We ran r2SCAN+rVV10 on stillwellite-type strontium borophosphate and found that its static dielectric constant is 7.7.
When LiSbS2 in C2/m is calculated with r2SCAN+rVV10, the static dielectric constant is 23.1.
When La3AlS6 in Pnn2 is calculated with r2SCAN meta-GGA, the static dielectric constant is 18.0.
When tetragonal ZnThPN in P4/nmm is calculated with r2SCAN meta-GGA, the static dielectric constant is 34.1.
When Al2O3 in Cmc21 is calculated with r2SCAN meta-GGA, the static dielectric constant is 13.3. When Al2O3 (corundum, R-3c) is measured, the static permittivity is 10 (microwave ceramic).
When monoclinic Na2KB3O6 in C2/c is calculated with r2SCAN meta-GGA, the static dielectric constant is 7.7.
We ran r2SCAN+rVV10 on rhombohedral sodium hexafluoroarsenate in R-3 and found that its static dielectric constant is 3.6.
We ran r2SCAN meta-GGA on nitratine (sodium nitrate) in R-3c and found that its static dielectric constant is 5.3. In the lab, it shows a static permittivity of 5.2 (293 K).
When tetragonal AcNaO2 in I4_1/amd is calculated with r2SCAN meta-GGA, the static dielectric constant is 15.1.
We ran r2SCAN meta-GGA on orthorhombic Bi3LiO4Br2 in Amm2 and found that its static dielectric constant is 24.1.
When tetragonal AgNaF4 in I4/mcm is calculated with r2SCAN meta-GGA, the static dielectric constant is 5.2.
We ran r2SCAN+rVV10 on rhombohedral CdSb2S4 in R-3m and found that its static dielectric constant is 80.2.
We ran r2SCAN+rVV10 on tetradymite-type Bi2Te2Se in R-3m and found that its static dielectric constant is 60.5.
When HfMo2O8 in P4/nnc is calculated with r2SCAN meta-GGA, the static dielectric constant is 11.9.
We ran r2SCAN+rVV10 on Ba3B2C4N4 in C2/m and found that its static dielectric constant is 12.8.
When hexagonal germanium dioxide is calculated with r2SCAN meta-GGA, the static dielectric constant is 5.9. Experimentally, GeO2 (P42/mnm) has a static permittivity of 14.5 (single crystal, in the basal plane, infrared reflectance).
When tetragonal NaRbO in P4/nmm is calculated with r2SCAN meta-GGA, the static dielectric constant is 11.9.
When tetragonal actinium oxychloride in P4/nmm is calculated with r2SCAN+rVV10, the static dielectric constant is 12.5.
When MoO3·H2O in P-1 is calculated with r2SCAN+rVV10, the static dielectric constant is 9.9.
When AcBN2 in Cmc21 is calculated with r2SCAN meta-GGA, the static dielectric constant is 19.8.
We ran r2SCAN+rVV10 on orthorhombic LuNaKF5 in C222_1 and found that its static dielectric constant is 7.8.
When cubic PdGeS in P2_13 is calculated with r2SCAN meta-GGA, the static dielectric constant is 34.2.
We ran r2SCAN meta-GGA on tetragonal Ta2SrRb2O7 in I4/mmm and found that its static dielectric constant is 50.9.
When orthorhombic MgLi2Cl4 in Pna2_1 is calculated with r2SCAN meta-GGA, the static dielectric constant is 4.2.
When KLi6TaO6 in R-3m is calculated with r2SCAN meta-GGA, the static dielectric constant is 11.1.
We ran r2SCAN+rVV10 on rhombohedral Bi2PbCs2Te5 in R3m and found that its static dielectric constant is 36.2.
We ran r2SCAN+rVV10 on rhombohedral Al2MgSe4 in R-3m and found that its static dielectric constant is 8.2.
When Na2ZnGeS4 in I-4 is calculated with r2SCAN meta-GGA, the static dielectric constant is 8.4.
When CsBTeS in C2/m is calculated with r2SCAN+rVV10, the static dielectric constant is 5.9.
We ran r2SCAN meta-GGA on VO(PO4) in P4/n and found that its static dielectric constant is 11.6.
We ran r2SCAN+rVV10 on tetragonal KICl in I4/mmm and found that its static dielectric constant is 7.7.
We ran r2SCAN meta-GGA on tetragonal rubidium aluminate in I-42d and found that its static dielectric constant is 9.0.